Benchmark for orthorhombic La2CuO4

Debye temperature: calculated: r2SCAN 421 K | experiment: 385 K (calorimetric, quoted from Junod's 1989 specific-heat review); 460 K (calorimetric, from T^3 term, low-temperature specific heat)
Density: calculated: r2SCAN+U+rVV10 7.12 g/cm³; PBEsol 7.204 g/cm³; r2SCAN+rVV10 7.15 g/cm³; r2SCAN+U 7.03 g/cm³; r2SCAN 7.059 g/cm³; PBE 6.867 g/cm³ | experiment: 7.03 g/cm³ (single crystal, annealed in N2)
Young's modulus: calculated: r2SCAN+U 169 GPa; r2SCAN+U+rVV10 177 GPa; r2SCAN+rVV10 174 GPa; r2SCAN 168 GPa | experiment: 161.1 GPa (ceramic, corrected to zero porosity); 152 GPa (ceramic, corrected to zero porosity)
Electronic dielectric constant: calculated: r2SCAN shifted to the HSE06 gap 4.76; r2SCAN+U with independent particles and r2SCAN+U's gap 5.44; PBEsol+U 6.18; HSE06 4.76 | experiment: 5
Néel temperature: calculated: r2SCAN 247 K; r2SCAN linear response, Monte Carlo 239 K | experiment: 325 K (by neutron scattering, on an annealed single crystal); 317 K (stoichiometric)
Bulk modulus: calculated: r2SCAN+U+rVV10 141 GPa; r2SCAN+U 134 GPa; r2SCAN+rVV10 141 GPa; r2SCAN 135 GPa | experiment: 113 GPa (single crystal, 297 K, from the measured stiffnesses, resonant ultrasound)